DFT results

formula	space group	system	experimental value	method	remark	result
C18H12N4	P-1	at 0.5 GPa	-	SCC-DFTB+LJ (tight binding)	doubtful	me* 4.98 m₀
Cd4Hg2S5Se	P3m1	-	-	PBEsol	-	cell volume per atom 25.6 Å^3/atom
Ti4MoCN2	P-6m2	-	-	mBEEF	-	enthalpy of formation -1.06 eV atom⁻¹
SnGe3Si10	R3m	+1% biaxial strain in the (0001) plane	-	r²SCAN	-	length of lattice vector a 3.966 Å; c 67.43 Å; density ρ 3.349 g cm⁻³; average nearest-neighbor distance 2.393 Å; smallest first-neighbour distance of germanium 2.382 Å; longest center-to-vertex distance in the Ge coordination polyhedron 2.535 Å
alpha-AgGaO2	R-3m	-0.8% uniaxial strain along [0001]	-	r²SCAN	-	strain energy 1.050 meV per atom; σ (uniaxial, tension positive) -3.372 GPa
chalcopyrite MgSiAs2	-	-	band gap = 1.83 eV	HSE06	-	computed min. direct gap 1.842 eV
Cu2MnGa	Fm-3m	spins parallel	-	r²SCAN	doubtful	cell volume per atom 13.1 Å^3/atom
ordered MnAl1.5Ga1.5	P2/m	-	-	HSE06	-	computed bandgap energy 0.00 eV
body-centered cubic Pd	-	-	Pd (Fm-3m): volume = 14.75 Å³/atom (diffraction)	EAM (force field)	-	cell volume per atom 14.7 Å^3/atom
C5H12Cl2N4OZn	P-1	at 1.5 GPa	-	mTASK	-	computed bandgap energy 5.82 eV
SnVMoS6	P3m1	at 1 GPa	-	rev-vdW-DF2	-	length of lattice vector a 3.392 Å; c 16.91 Å; density ρ 4.511 g cm⁻³; average nearest-neighbor distance 2.452 Å; smallest first-neighbour distance of molybdenum 2.451 Å; longest center-to-vertex distance in the Mo coordination polyhedron 2.451 Å
LaPt2Ge2	I4/mmm	-	-	PBEsol	-	cell volume per atom 19.2 Å^3/atom
LuSbO4	I41/amd	-	-	PBEsol	-	G_Hill 46.92 GPa; isotropic Young's modulus in the Voigt–Reuss–Hill (VRH) scheme 126.5 GPa; elastic constant C11 227.8 GPa; elastic constant C12 59.46 GPa; elastic constant C13 98.47 GPa; elastic constant C33 303.9 GPa
MnAl6Pb2	P-62m	-	-	MACE-MPA-0 (machine-learned potential)	doubtful: it relaxed to a cell whose proportions differ from the given one's by over 8%	G_Hill 11.20 GPa; isotropic Young's modulus in the Voigt–Reuss–Hill (VRH) scheme 31.50 GPa; elastic constant C11 71.35 GPa; elastic constant C12 56.64 GPa; elastic constant C13 46.62 GPa; elastic constant C33 63.73 GPa
AuAlTi2O6	P4/mmm	-	-	HSEsol	-	cell volume per atom 10.6 Å^3/atom
ordered Zr0.5Ti0.5PdSi	R3m	+0.8% biaxial strain in the (11-20) plane	-	DD-r2SCANH	-	onset energy of strong light absorption (abs. coeff. 10/μm) 1.853 eV; spectral reflectance at 589 nm 54.78 %; real refractive index (589 nm) 6.073; extinction coefficient k at 589 nm 1.921; real refractive index (193 nm) 1.920; extinction coefficient k at 193 nm 2.587
ordered Sc0.5Al0.25Ga0.25N	Pm	at 5 GPa	-	PBEsol	-	me* 0.63 m₀
Ba2ScBiN6	P4/mmm	-	-	HISS	-	computed bandgap energy 0.00 eV
Al6NP4As	P3m1	-	-	PBEsol	-	enthalpy of formation -0.52 eV atom⁻¹
PtSi	C2/m	-	PtSi (Pnma): volume = 14.79 Å³/atom (diffraction)	r2SCAN+SOC	-	cell volume per atom 15.7 Å^3/atom
CaSiN2	I-42d	-	-	PBEsol+D3(BJ)	-	min. optical phonon freq. at Γ (imag. as negative) 186.4 cm⁻¹
TiW2Mo4Al	R3m	+1% uniaxial strain along [0001]	-	EAM (force field)	-	strain energy 1.256 meV per atom; σ (uniaxial, tension positive) 2.455 GPa
Co4Ga	I4/m	-2.4% biaxial strain in the (001) plane	-	LDA	-	average DOS within approximately ±0.2 eV of the Fermi level 1.379 states/eV per atom; spin polarization ratio near the Fermi energy -53.62 %; maximum spin magnetic moment on a single atom 1.187 μB; magneto-crystalline anisotropy energy per atom (positive values indicate an easy axis) 0.095 meV per atom; uniaxial magnetocrystalline anisotropy constant Ku (positive for easy axis) 1.483 MJ/m³; μ_orb of the most magnetic element 0.057 μB
Sr2SH2	P-3m1	-	-	PBEsol	-	hole effective mass (harmonic mean over directions) 0.540 m₀; G_Hill 28.60 GPa; isotropic Young's modulus in the Voigt–Reuss–Hill (VRH) scheme 70.81 GPa; elastic constant C11 79.48 GPa; elastic constant C12 23.73 GPa
MgGa2SnO6	R3	-	-	r²SCAN	-	enthalpy of formation -2.21 eV atom⁻¹
Nb11Ta	Cmmm	at 9 GPa	-	r²SCAN	-	average DOS within approximately ±0.4 eV of the Fermi level 1.308 states/eV per atom
Ga2Si2O7	C2/m	-2.4% uniaxial strain along [001]	-	LDA	-	me* 0.39 m₀
Ta7Ru	Im-3m	-	-	PET-OMat-S (machine-learned potential)	without LO-TO splitting	highest optical phonon frequency at Γ 180 cm⁻¹
Co2NiAg3	P3m1	-	-	EAM (force field)	-	cell volume per atom 14.3 Å^3/atom
Sc3Pb7	Cmmm	-	-	PBEsol	-	cell volume per atom 25.7 Å^3/atom
BaMgYTaO6	F-43m	-	-	PBEsol	-	enthalpy of formation -2.98 eV atom⁻¹
TmMn2Ge2	I4/mmm	+1.5% biaxial strain in the (110) plane	-	HSE03	-	computed bandgap energy 0.00 eV